At the SevenNet-l3i5 (machine-learned potential) level, RbMgCsF₄ (I4mm) shows a lowest zone-centre optic mode frequency (negative when imaginary) of 66.74 cm⁻¹.
According to DFT-LDA, silver (+1.5% isotropic strain within the (111) plane) has a calculated band gap Eg of 0.00 eV. In experiments on unstrained Ag (Fm-3m), the band gap is 0 eV (a metal, no gap).
At the HSE level, α-germanium telluride (R3m) shows a calculated band gap Eg of 0.75 eV. Experiment gives GeTe (R3m) an optical gap of 0.8 eV (crystalline, approximate absorption edge, probably Burstein-shifted above the true gap).
At the PET-OMat-S (machine-learned potential) level, ordered Mg₀.₆Zn₀.₄O (I4/mmm) (under 3 GPa pressure) shows an atomic volume of 9.7 Å^3/atom.
According to HSE, Ti₃ReNi₂ (P4/mmm) (+3% [100] uniaxial strain, lateral dimensions fixed) (remark: without LO-TO splitting) has a top zone-centre optical mode of 331 cm⁻¹.
At the GGA-PBEsol level, t-zirconia (remark: without LO-TO splitting) shows a top zone-centre optical mode of 641 cm⁻¹. Experimentally, ZrO2 (P42/nmc) has a highest zone-centre phonon of 648 cm⁻¹ (tetragonal, powder, Raman spectroscopy).
At the GGA-PBEsol level, ordered CaCu₂Se₁.₅S₀.₅ (Cm) shows a bulk modulus B0 of 76 GPa.
According to PET-OMAD-S (machine-learned potential), AgCuZnSiSe₄ (I4̄) (remark: without LO-TO splitting) has a top zone-centre optical mode of 392 cm⁻¹.